Computed values

Experimentally, AlF3 (R-3c) has a volume of 10.90 Å³/atom (diffraction). vdW-DF predicts that alpha-aluminum fluoride has a volume of 11.5 Å³/atom.
r2SCAN+rVV10 predicts that nickel(II) telluride (NiTe) (space group R-3m) has a lowest optical phonon at the zone centre (negative if imaginary) of 81.20 cm⁻¹.
MS2 predicts that HfTaSi (space group P4/nmm) has a formation energy of -0.59 eV/atom.
SevenNet-0 (machine-learned potential) predicts that Au1 Ni4 Sc1 (space group F-43m) has a volume of 13.2 Å³/atom.